At the MS0 level, tetragonal TiGeO4 (I-4m2) shows a volume of 11.1 Å³ per atom. According to rigid-ion Morse (force field), cubic perovskite barium titanium oxide (pressure: 12 GPa) has a volume of 12.0 Å³ per atom. Experiment gives BaTiO3 (Pm-3m) at ambient pressure a volume of 13.14 Å³/atom (298 K, diffraction). According to GGA-PBEsol, SrLaAgSe3 (C2/m) (+1.5% biaxial strain in the (010) plane) has a volume of 27.5 Å³ per atom. At the MACE-MPA-0 (machine-learned potential) level, hexagonal NbAg2 (P6/mmm) shows a volume of 17.7 Å³ per atom. According to GGA-PBEsol, monoclinic Fe2IrRh3Pt3 (Cm) (+1.5% equibiaxial strain in (010)) (remark: not the ground state) has a volume of 13.9 Å³ per atom. At the MACE-MPA-0 (machine-learned potential) level, monoclinic Ba5YN6 (C2/m) shows a volume of 21.7 Å³ per atom. According to PET-OMat-S (machine-learned potential), hexagonal Co3Fe (P6_3/mmc) has a volume of 11.0 Å³ per atom. According to PET-OMat-S (machine-learned potential), trigonal CaMnTeSO8 (P3m1) has a volume of 15.2 Å³ per atom. At the r²SCAN level, AgBi2F8 (C2/m) (at 5 GPa) shows a volume of 12.5 Å³ per atom. According to r²SCAN, Cu2AuSn4 (R-3m) (at 2.5 GPa) has a volume of 20.7 Å³ per atom. At the GGA-PBEsol level, tetragonal neptunium diselenide (P4/nmm) shows a volume of 21.6 Å³ per atom. At the r2SCAN+rVV10 level, MgCoNi3O8 (R-3m) (-1.5% biaxial strain in the (11-20) plane) shows a volume of 9.6 Å³ per atom. According to GGA-PBEsol, tetragonal MgPt4PdSb (P4/mmm) has a volume of 16.6 Å³ per atom. According to r2SCAN+D3(BJ), trigonal HfTiVSe6 (P3m1) has a volume of 22.4 Å³ per atom. According to MACE-MPA-0 (machine-learned potential), orthorhombic HfRh5 (Cmmm) has a volume of 14.9 Å³ per atom. At the r²SCAN level, tetragonal Y2Pd3ZnSi4 (P-4m2) (-2% equibiaxial strain in (001)) shows a volume of 16.9 Å³ per atom. At the GGA-PBEsol level, rhombohedral LaTlTe2 (R-3m) shows a volume of 36.0 Å³ per atom. According to r²SCAN, hexagonal Ca3Ta2O3Se4 (P6_3) has a volume of 20.2 Å³ per atom. According to HSE06, Si5Ge4Sn (Imm2) (+2.4% uniaxial strain along [001]) has a volume of 22.7 Å³ per atom. At the r²SCAN level, Ba2Ca2Cd2AsPBi2 (Cm) shows a volume of 31.3 Å³ per atom. According to HSE06, tetragonal La2InGa (P4/mmm) has a volume of 28.8 Å³ per atom. According to PET-MAD-S 1.6 (machine-learned potential), monoclinic GeSnO4 (C2) has a volume of 18.7 Å³ per atom. According to r²SCAN, tetragonal TiAu2Al (P4/mmm) has a volume of 16.5 Å³ per atom. According to PET-OMat-S (machine-learned potential), SrCoPdO6 (P-31m) (+1% uniaxial strain along [0001]) has a volume of 13.5 Å³ per atom.